When Mg2ScTaO6 in Pmm2 is calculated with PBE, the mass density is 4.361 g/cc, the ⟨d_NN⟩ is 1.927 Å, the a-axis lattice constant is 3.735 Å, the b-axis lattice constant is 7.728 Å, the cell length c is 4.888 Å and the average Mg-site bond length (6 nearest neighbors) is 2.322 Å. We ran PBE on L12 NiPt3 in Pm-3m and found that its E_f is -0.07 eV/atom. When CdZn2O3 in Imm2 (+0.75% biaxial strain in the (001) plane) is calculated with PET-MAD-S 1.6 (machine-learned potential), the atomic volume is 13.1 Å3/atom. Experiment gives ZrSiO4 (I41/amd) a band gap of 7.1 eV (estimate from synchrotron-excited luminescence spectra). When ZrSiO4 in Cmmm is calculated with GLLB-SC, the calculated energy gap is 3.95 eV. When MnFe2Ni in C2/m is calculated with PBEsol (remark: doubtful), the density of electronic states g(E) within roughly 0.2 eV on either side of the Fermi level is 1.519 states/eV per atom, the mean magnitude of the group velocity on the Fermi surface is 2.360 10⁵ m/s, the spin polarization around the Fermi energy is -11.83 % and the maximum local spin moment is 1.461 μB. As measured, LiO (P63/mmc) has a highest zone-centre phonon of 790 cm⁻¹ (powder, Raman). When LiO in P-62m is calculated with PBEsol (remark: without LO-TO splitting), the highest phonon wavenumber at q = 0 (without LO–TO splitting) is 899 1/cm. Measurements on LaNi5 (P6/mmm) find a volume of 14.46 Å³/atom (diffraction). We ran SevenNet-l3i5 (machine-learned potential) on CaCu5-type LaNi5 in P6/mmm and found that its atomic volume is 14.2 Å3/atom. We ran LAK on PtBiSb in R3 and found that its density of electronic states g(E) within roughly 0.4 eV on either side of the Fermi level is 0.214 states/eV per atom. When ZrSiC2 in R3m (biaxially strained by +4.5% in the (0001) plane) is calculated with PBEsol+SOC, the calculated energy gap is 1.14 eV. As measured, unstrained NbC (NaCl type, Fm-3m) has a band gap of 0 eV (a metal, no gap). When cubic NbC (biaxially strained by +2.4% in the (001) plane) is calculated with r2SCAN, the calculated energy gap is 0.00 eV. We ran PBEsol on Cd3Zn3S5Se in P3m1 and found that its directionally averaged hole effective mass (harmonic mean) is 0.372 m_0. We ran GLLB-SC on ordered Mg0.5Zn0.5O in P3m1 (biaxially strained by -1% in the (10-10) plane) (remark: doubtful) and found that its directionally averaged hole effective mass (harmonic mean) is 0.992 m_0.